First-principles data

compound & symmetry & system & measured & theory & remark & computed E_gap [eV] \\
\hline
HfO2 & Pca21 & -0.8% uniaxial strain along [010] & unstrained HfO2 (phase not stated): band gap = 5.8 eV (approximate value) & HSE06@PBE & - & 6.3 \\
Al4P3As & Amm2 & -1.2% uniaxial strain along [010] & - & HSE06 & - & 2.0 \\
ZrMoO6 & Pmm2 & - & - & RPBE & - & 0.0 \\
W2TiVO8 & Pmmm & - & - & SCAN & doubtful & 0.0 \\
Sn2SbS2Br3 & Cmc21 & - & - & LDA & - & 0.7 \\
Ag3Cu3Sn2 & Pmm2 & sheared by +4.5% between the [010] and [001] axes & - & PBEsol & - & 0.0 \\
TaTi3Zn2Si2 & Cmcm & - & - & optB88-vdW & - & 0.0 \\
ordered GeZr0.5Ti0.5O3 & Pmm2 & - & - & HSEsol & - & 2.4 \\
tin monoxide (SnO) & Cmc21 & - & SnO (P4/nmm): band gap = 0.7 eV & HSE06 & - & 2.1 \\
orthorhombic GeS & Pnma & - & band gap = 1.65 eV & HSE06 & - & 1.7 \\
Ca6MgTl & R-3m & - & - & PBEsol & - & 0.0 \\
HgSnSe2 & R-3m & - & - & PBE & - & 0.0 \\
cesium strontium chloride (CsSrCl3) & Cm & [100] axis strained uniaxially by +0.75% & - & PBE0@PBE & - & 7.2 \\
calcium chloride (CaCl2) & P42/mnm & at a pressure of 6 GPa & CaCl2 (Pnnm) at ambient pressure: band gap = 10.5 eV (single crystal, XPS and quantum yield) & WC & - & 5.2 \\
T1-phase sodium niobate & Cmcm & -4.5% biaxial strain parallel to (001), zero out-of-plane strain & unstrained NaNbO3 (perovskite, Pbcm): band gap = 3.3 eV & MS2 & - & 2.1 \\
Li2ZrTeO6 & R3 & - & band gap = 4.08 eV & PBE & - & 2.8 \\
HfZrSe4 & - & sheet & - & HSE06@PBE & - & 1.2 \\
Mg2SnBr6 & - & nanosheet, under an in-plane biaxial strain of +1.5% & - & PBE & - & 2.9 \\
Mg5ZnO6 & P2/m & -2.4% uniaxial strain along [001] & - & HSE06@PBE & - & 5.4 \\
ordered Mg0.5Zn0.5O & P3m1 & P3m1 ordering, 17% unlike pairs & Mg0.5Zn0.5O (alloy, P63mc): band gap = 4.5 eV (film) & HSE06@PBE & - & 3.2 \\
BVO4 & Cmmm & - & - & PBEsol & doubtful: the gap is so narrow that the bands may be crossed or inverted & 0.1 \\
Ba2Zr2Ti3O12 & R-3 & +4.5% axial strain along [11-20] at fixed cross-section & - & PBEsol & - & 2.8 \\
PtNi3Ge4 & Pm & +1% biaxial strain in the (100) plane, other dimensions held & - & PBEsol & - & 0.0 \\
PbSiC2 & R3m & - & - & GW (G0W0 from PBE) & - & 1.2 \\